DFT results

When MgHgF4 in P21/c is calculated with r2SCAN+rVV10, the volume is 12.3 Å³/atom.
We ran r2SCAN+rVV10 on antiperovskite Ca3SbN and found that its volume is 22.5 Å³/atom. Experiment gives it a volume of 22.87 Å³/atom (diffraction).
When La3Mn2S6Cl in P21 is calculated with r²SCAN, the formation energy is -2.01 eV/atom.
We ran r2SCAN+rVV10 on V3Te in Pm-3n and found that its density is 8.07 g/cm³, its energy above competing phases is 96 meV/atom, its cohesive energy is 4.55 eV/atom and its states at Fermi level is 0.61 per eV per atom.
When ordered Ga0.2Al0.8Sb in Imm2 is calculated with the RPA on a reaction (on r2SCAN's orbitals), the energy to give off solid Sb by the RPA is 0.44 eV per Sb atom.
When AlZnSbTe in Pmn21 is calculated with r2SCAN+rVV10, the bulk modulus is 54 GPa.
We ran r²SCAN on Pt2NiTa in Pmmn and found that its volume is 14.5 Å³/atom.
When CdSr2TeO6 in C2/m is calculated with r²SCAN, the density is 6.16 g/cm³, the energy above competing phases is 8 meV/atom and the cohesive energy is 4.56 eV/atom.
We ran HSE06 on BeSiP2 in I-42d and found that its theoretical band gap is 1.85 eV.
When BiAuLi2 in F-43m is calculated with G₀W₀@HSE06 with spin-orbit coupling, the inversion energy by G0W0 (negative if inverted) is -2.83 eV and the margin of the class by G0W0 is 2.02 eV.
When Mo2O3 in R-3c is calculated with r2SCAN+U, the largest atomic moment is 1.70 μB, the magnetisation is 0.00 T and the lead of parallel spins over the best other order is -203 meV per magnetic atom.
When Ni2GdB2 (11-1) in C2/c is calculated with r²SCAN, the surface energy is 1.73 J/m2.